{"formula": "wolframite-type MgWO4", "sg": "P2/c", "case": "Mn substituting for W, 1 in 4", "xc": "r2SCAN", "substitution energy [eV]": 5.59}
{"formula": "Sr5Nb4O15", "sg": "P-3m1", "xc": "TASK", "calculated E_gap [eV]": 3.74, "measured": "Sr5Nb4O15 (P-3c1): band gap 4.04 eV (powder, diffuse reflectance onset)"}
{"formula": "ordered Sn0.5Ge1.5SiN4", "sg": "R-3m, No. 166", "case": "Sb_Si center, 1 out of 4", "xc": "r2SCAN", "a [angstrom]": 5.860, "unit-cell edge length c [angstrom]": 14.70, "average distance from the dopant site to its 4 nearest neighbors [angstrom]": 2.077, "change in average atomic volume [%]": 5.513}
{"formula": "Sr2Mg6Sn3", "sg": "P-62m", "case": "(10-10) surface, 22.4 Å film", "xc": "r2SCAN", "E_surf [J/m^2]": 0.62}
{"formula": "MoAl5", "sg": "P6_322, No. 182", "case": "Nb_Al center (site 2 of 3), 1 out of 40", "xc": "r2SCAN", "DOS near EF (about ±0.4 eV) [states/eV per atom]": 0.234}
{"formula": "Y6ZnTe2", "sg": "P-62m", "case": "Se substituting for Te, 1 in 6", "xc": "PBEsol", "DOS near EF (about ±0.4 eV) [states/eV per atom]": 1.219}
{"formula": "Cs2PdBi2", "sg": "C2/c", "xc": "HSE06", "calculated max. energy gap near EF [eV]": 1.035, "calculated E_LUMO − E_HOMO [eV]": 1.035}
{"formula": "Ba3Ta2TiO9", "sg": "P-3m1", "case": "neutral Ta vacancy, 45-atom cell", "xc": "r2SCAN", "mean radial shift ⟨Δr⟩ of the defect's first neighbours (negative if inward) [angstrom]": 0.247, "max. displacement of host atoms [angstrom]": 0.280}